[DFT (PBEsol)] Au₂SrGeS₂Se₂ (C2, monoclinic) (remark: without LO-TO splitting): maximum zone-center phonon frequency (no LO-TO splitting) = 366 1/cm
[hybrid DFT (HSE06)] GaRuTi (Imma, orthorhombic) (remark: doubtful: it includes the strain energy of another functional's geometry): E_f = -0.44 eV per atom
[DFT (r2SCAN)] TlCsSe (C2/m, monoclinic): mean atomic volume = 42.0 Å3/atom
[DFT (r2SCAN)] ordered Zr₀.₅Ti₀.₅B₂ (P6/mmm, hexagonal), 2/2 SL: mean atomic volume = 9.4 Å3/atom
[MS-PBEl] HgTiHf (P4/nmm, tetragonal), in the unit cell of HfTiAg: electronic DOS in a window of about ±0.2 eV centered on the Fermi energy = 0.964 states/eV per atom
[MACE-MPA-0 (machine-learned potential)] LiScAuAl (F-43m): modulus of rigidity (Hill average) = 48.13 GPa, E_VRH = 122.0 GPa, elastic constant C11 = 121.3 GPa, elastic constant C12 = 70.29 GPa, elastic constant C44 = 73.53 GPa, Voigt-Reuss-Hill Poisson ratio ν_VRH = 0.267
[RS-DDH+SOC] LaSr₂NaSe₄ (P2/m, monoclinic): calculated direct band gap = 2.542 eV
[DFT (PBEsol)] V₂ScMgN (P4/mmm, tetragonal): electronic DOS in a window of about ±0.2 eV centered on the Fermi energy = 0.817 states/eV per atom, modulus of rigidity (Hill average) = 57.93 GPa, E_VRH = 154.1 GPa, elastic constant C11 = 234.1 GPa, elastic constant C12 = 187.5 GPa, elastic constant C13 = 62.46 GPa
[vdW-DF] Ag2HgGeTe2S2 (C2): excess enthalpy over a mechanical mixture of I4̄2m Ag₂HgGeS₄ and I4̄2m Ag₂HgGeTe₄ = 2.144 meV atom⁻¹
[DFT (LDA)] CuFeP (P4/nmm, tetragonal) (remark: doubtful: it includes the strain energy of another functional's geometry): E_f = -0.39 eV per atom
[DFT (r2SCAN)] IrZrLiGe (F4̄3m, cubic): mean atomic volume = 15.3 Å3/atom
[DFT (LDA)] ZnH₂CdO₂Cl₂ (P3m1, trigonal): mean atomic volume = 13.0 Å3/atom
[HISS] FeC₂N₂S₂ (C2/m, monoclinic), +1.5% [100] uniaxial strain, lateral dimensions fixed (remark: not the ground state): highest spin magnetic moment among all atomic sites = 3.507 μB [lab value: unstrained FeC2N2S2 (C2/m): ordered moment = 4.95 μB (for Fe, 10 K, neutron powder diffraction)]
[hybrid DFT (HSE06)] YScF6 (Fm-3m), on the lattice of YGaF6: average distance from each atom to its closest neighbor = 1.976 Å, avg. NN distance at the Sc site (6 neighbors) = 1.958 Å
[hybrid DFT (HSE06)] PtLaGe₂Si (I4mm, tetragonal) (remark: without LO-TO splitting): maximum zone-center phonon frequency (no LO-TO splitting) = 363 1/cm
[DFT (PBEsol)] ordered W₀.₅Mo₀.₅Ge₂ (C2/m, monoclinic): electronic DOS in a window of about ±0.2 eV centered on the Fermi energy = 0.261 states/eV per atom, direction-averaged Drude plasma frequency = 2.803 eV, bulk resistivity × MFP, directional mean = 30.26 10⁻¹⁶ Ω m²
[BEEF-vdW] ScInGa2N4 (P3m1), at 1.5 GPa: mean atomic volume = 13.6 Å3/atom
[r²SCAN+D3(BJ)] ordered Ga₀.₈₇₅Al₀.₁₂₅S (P3m1, trigonal): mean atomic volume = 21.5 Å3/atom
[DFT (PBEsol)] Cd₃ZnSeTe₃ (Pmm2, orthorhombic) (remark: doubtful): ε(0) = 12.1
[DFT (r2SCAN)] Ir₂HfSi₂ (I4/mmm, tetragonal): E_f = -0.90 eV per atom
[HISS] In2GaAsPSb (Cm), +1.12% shear strain between [100] and [010]: calculated direct band gap = 0.883 eV, elastic strain energy = 0.327 meV atom⁻¹, tangential stress = 0.328 GPa
[DFT (r2SCAN)] Cu5Pd (R32) (remark: without LO-TO splitting): maximum zone-center phonon frequency (no LO-TO splitting) = 250 1/cm
[hybrid DFT (HSE06)] thortveitite (Sc2Si2O7) (C2/m): E_f = -3.34 eV per atom
[DFT (PBEsol)] Mn3Pb (P4mm): transverse wave speed c_T in a polycrystalline solid = 2.332 km/s, θ_D from the mean sound velocity = 315.4 K